Hf2Sn [Cmmm] by r²SCAN (remark: without LO-TO splitting) => top optical phonon 177 cm-1
Cs2PdF6 [P-3m1], at 20 GPa by r²SCAN (remark: without LO-TO splitting) => top optical phonon 647 cm-1
BiSbO4 [I41/a] by AM05 => hole mass (harmonic mean over directions) 1.518 m_e
Ca2Rh3 [Immm] by optB88-vdW (remark: doubtful: it includes the strain energy of another functional's geometry) => energy of formation -0.4 eV/atom
CdMg3O4 [P-4m2] by optB88-vdW => energy of formation -2.5 eV/atom
La2Ag2O5 [C2/m], -4.5% (100) biaxial strain, out-of-plane dimension fixed by PBEsol (remark: without LO-TO splitting) => top optical phonon 664 cm-1
NaLi2BiBr6 [R-3] by MS1 => hole mass (harmonic mean over directions) 2.766 m_e
HfSe2 [R-3m], at 1 GPa by r2SCAN+D3(BJ) => volume 25 Å³/atom
LiLu2RuO6 [P21/c] by r2SCAN-L => net moment 0.3 μB/atom
CdZnSSe [R3m] by r2SCANh => computed band gap 1.9 eV; vs measured: Cd0.5Zn0.5S0.5Se0.5 (wurtzite, P63mc): band gap = 2.45 eV (film, 300 K, optical transmission)
NbNiPt [C2/c], +4.5% (001) biaxial strain, out-of-plane dimension fixed by HSEsol => density of states within about 0.2 eV of the Fermi level 0.543 states/eV per atom, energy relative to the unstrained cell 95.22 meV/atom, mean in-plane stress, positive in tension 21.37 GPa
antiperovskite Sr3SnO [Pm-3m], +2.4% biaxial strain in the (001) plane by MACE-MPA-0 (machine-learned potential) => volume 28 Å³/atom